With HSE, we obtain for a neutral In-on-As antisite (site 1 of 4) in In3Ga3P2As4 (P1) (24-atom cell) a calculated ε(lowest unoccupied) − ε(highest occupied) of 0.000 eV.
Calculations on a substitutional lead impurity at the antimony site (site 3 of 3) in Sb2Se (P-3m1, trigonal) (1 in 24) with HSE06+D3(BJ) yield a calculated ε(lowest unoccupied) − ε(highest occupied) of 0.000 eV.
With DFT-LDA, we obtain for a substitutional silver impurity at the cadmium site in Cd2Zn3O5 (Imm2, orthorhombic) (1 in 6) a calculated ε(lowest unoccupied) − ε(highest occupied) of 0.026 eV.
With HSE, we obtain for a neutral germanium monovacancy (6-fold site) in CdZnGeO4 (Cm, monoclinic) (28-atom cell) a calculated ε(lowest unoccupied) − ε(highest occupied) of 1.154 eV, a net spin magnetization integrated over the cell of 4 μB and a largest local magnetic moment (spin contribution) of 0.833 μB.
With SCAN+rVV10, we obtain for Ga7As6Sb (Imm2, orthorhombic) a calculated ε(lowest unoccupied) − ε(highest occupied) of 0.184 eV.
With DD-RSH-CAM, we obtain for a substitutional indium impurity at the germanium site (site 1 of 2) in LaGe2TaO8 (I-4, tetragonal) (1 in 4) a calculated ε(lowest unoccupied) − ε(highest occupied) of 4.059 eV, a net spin magnetization integrated over the cell of 1 μB and a largest local magnetic moment (spin contribution) of 0.769 μB.
Calculations on a substitutional lithium impurity at the aluminum site in Mn2CoAl (F-43m, cubic) (1 in 8) with HSE (remark: doubtful: the moment doesn't fit the electron count, so bands are partly filled on this k-mesh) yield a calculated ε(lowest unoccupied) − ε(highest occupied) of 0.000 eV, a net spin magnetization integrated over the cell of 63.75 μB and a largest local magnetic moment (spin contribution) of 3.751 μB.
With PBEsol+D3(BJ), we obtain for a substitutional silicon impurity at the nitrogen site (3-fold site) in SrN6 (Fddd, orthorhombic) (1 in 36) a calculated ε(lowest unoccupied) − ε(highest occupied) of 0.528 eV.
With GGA-PBEsol, we obtain for a neutral S vacancy (next to 6 Pb) in MgPb3S2Se2 (Pmm2) (32-atom cell) a calculated ε(lowest unoccupied) − ε(highest occupied) of 0.000 eV.
Calculations on AgGa3As2Se2 (P-4m2) with BEEF-vdW yield a calculated ε(lowest unoccupied) − ε(highest occupied) of 0.000 eV.
With WC, we obtain for a substitutional copper impurity at the titanium site in cubic titanium disulphide (25% Cu) a calculated ε(lowest unoccupied) − ε(highest occupied) of 0.000 eV.
Calculations on a substitutional palladium impurity at the silver site (site 2 of 2) in Ag2CuPTe4 (I-4, tetragonal) (1 in 8) with optB88-vdW yield a calculated ε(lowest unoccupied) − ε(highest occupied) of 0.000 eV.
With HSE, we obtain for La2GeS5 (Pbam) a calculated ε(lowest unoccupied) − ε(highest occupied) of 0.000 eV.
With HSE, we obtain for a neutral Cs vacancy in CsH6AsC2Se2 (C2/c) (48-atom cell) (remark: doubtful: the run may have ended in a false, metastable or unconverged electronic or spin state) a calculated ε(lowest unoccupied) − ε(highest occupied) of 0.000 eV and a largest local magnetic moment (spin contribution) of 0.128 μB.
In experiments on CuWO4 (P-1), the ordered moment is 0.67 μB (for Cu). With CAM-B3LYP, we obtain for monoclinic wolframite-type CuWO4 (P2/c) (remark: not the ground state) a calculated ε(lowest unoccupied) − ε(highest occupied) of 6.080 eV and a largest local magnetic moment (spin contribution) of 0.795 μB.
Calculations on a neutral indium monovacancy (site 3 of 6) in In6GaP5As2 (Cm, monoclinic) (42-atom cell) with r²SCAN yield a calculated ε(lowest unoccupied) − ε(highest occupied) of 0.000 eV.